Y8O8STe3 [P4/mmm], at 8 GPa by PBEsol -> average volume per atom 16.7 Å³/atom
VNbCP [P-6m2] by PET-MAD-S 1.6 (machine-learned potential) -> average volume per atom 12.4 Å³/atom
AgPS3 [C2/m] by PBE -> average volume per atom 25.3 Å³/atom [expt.: volume 21.13 Å³/atom (diffraction)]
CsCrP2Se7 [C2], +0.5% uniaxial strain along [100] by PBE -> average volume per atom 31.9 Å³/atom
CaZnF4 [Cmmm] by PBEsol -> average volume per atom 13.6 Å³/atom [expt.: CaZnF4 (I41/a): volume 13.00 Å³/atom (diffraction)]
GaSnTe2 [P4/mmm] by PBEsol -> average volume per atom 28.0 Å³/atom
BaSr2Sn3O9 [P4/mmm], -0.8% biaxial strain in the (001) plane by PBEsol -> average volume per atom 13.5 Å³/atom
Sb2Se2Te [R3m], (0001) in-plane biaxial strain of -1% by PET-MAD-S 1.6+D3(BJ) (machine-learned potential) -> average volume per atom 28.6 Å³/atom [expt.: unstrained Sb2Se2Te (R3m): volume 28.79 Å³/atom (diffraction)]
Mg3N2O8 [P2_1/c], under uniaxial strain of +1% in the [001] direction by PET-OMAD-S (machine-learned potential) -> average volume per atom 10.6 Å³/atom
MnNi2Cu [Cmmm], -0.5% uniaxial strain along [100] by LDA -> average volume per atom 10.5 Å³/atom
Co3NiSi8 [R-3m], (0001) in-plane biaxial strain of -1% by PBEsol -> average volume per atom 12.4 Å³/atom
HgGaSe2 [I-42m] by PBE -> average volume per atom 25.8 Å³/atom